DFT results

wurtzite cadmium telluride (P6₃mc) (ε_biax = -2% in the (0001) plane) was studied in SevenNet-0 (machine-learned potential), where its V/N equals 35.6 Å^3/atom. Measurements on unstrained CdTe (F-43m) find a volume of 34.01 Å³/atom (diffraction).
zinc orthovanadate (Cmce) (ε_biax = +1.6% in the (100) plane) was studied in SevenNet-0+D3(BJ) (machine-learned potential), where its V/N equals 11.6 Å^3/atom.
Within DFT-PBEsol, LuNi₅ (P6/mmm) is found to have a V/N of 12.7 Å^3/atom. Experimentally, LuNi5 (P6/mmm) has a volume of 13.39 Å³/atom (diffraction).
PbZnSSe (P3m1) was studied in DFT (LDA), where its V/N equals 23.0 Å^3/atom.
Cs₄PCl (P-6m2) was studied in PET-MAD-S 1.6 (machine-learned potential), where its V/N equals 40.3 Å^3/atom.
TiVC₂ (P4/mmm) was studied in MACE-MPA-0 (machine-learned potential), where its V/N equals 9.5 Å^3/atom.
cubic sodium bismuthide was studied in DFT-PBEsol, where its V/N equals 27.4 Å^3/atom.
Within Stillinger-Weber (force field), Zn₂Hg₂S₃Se (Pmm2) is found to have a V/N of 23.1 Å^3/atom.
BeVMn (Ama2) (ε_biax = +1% in the (001) plane) was studied in DFT-PBEsol, where its V/N equals 10.5 Å^3/atom.
Ni5Ga3 (Cmmm) (+1% uniaxial strain along [001]) was studied in PET-OMAD-S (machine-learned potential), where its V/N equals 11.5 Å^3/atom. Experimentally, unstrained Ni5Ga3 (Cmmm) has a volume of 11.92 Å³/atom (diffraction).
Within DFT (r2SCAN), AuCu3-type YSn₃ (Pm-3m) ([111] axis strained uniaxially by -1.2%) is found to have a V/N of 25.8 Å^3/atom.
SnGeSb₄Te₈ (Cm) was studied in SevenNet-0 (machine-learned potential), where its V/N equals 35.6 Å^3/atom.
Within revPBE, wurtzite beryllium selenide is found to have a V/N of 17.7 Å^3/atom.
Within RPBE, K2BrI (P4/mmm) is found to have a V/N of 40.8 Å^3/atom.
Cd2SSe (Cm) was studied in DFT (r2SCAN), where its V/N equals 27.1 Å^3/atom.
CaZrO₂S (P4/mmm) was studied in DFT-PBEsol, where its V/N equals 17.1 Å^3/atom.
Within PET-MAD-S 1.6 (machine-learned potential), Cu₃TaAs₂I₂ (Cmm2) (ε_biax = -1.5% in the (010) plane) is found to have a V/N of 24.9 Å^3/atom.
Na4FeO3 (Cc) was studied in PBE+U, where its V/N equals 15.5 Å^3/atom. Measurements on Na4FeO3 (Cc) find a volume of 14.99 Å³/atom (diffraction).
Within DFT (LDA), Pb₂SiC (R3m) is found to have a V/N of 22.9 Å^3/atom.
Within MACE-MPA-0 (machine-learned potential), ordered Sn₀.₅₆₂₅Si₀.₄₃₇₅ (Cmm2) is found to have a V/N of 28.2 Å^3/atom.
KLiTa₂O₆ (C2) was studied in SevenNet-0 (machine-learned potential), where its V/N equals 14.2 Å^3/atom.
copper gallium diselenide (Pmn2₁) was studied in DFT (LDA), where its V/N equals 21.2 Å^3/atom. In the lab, CuGaSe2 (I-42d) shows a volume of 21.76 Å³/atom (293 K, diffraction).
cubic germanium telluride was studied in DFT-PBE, where its V/N equals 27.2 Å^3/atom. In the lab, it shows a volume of 27.16 Å³/atom (diffraction).
α-cristobalite silica (P4₁2₁2) was studied in PET-OMat-S+D3(BJ) (machine-learned potential), where its V/N equals 13.9 Å^3/atom. In the lab, it shows a volume of 14.11 Å³/atom (10 K, diffraction).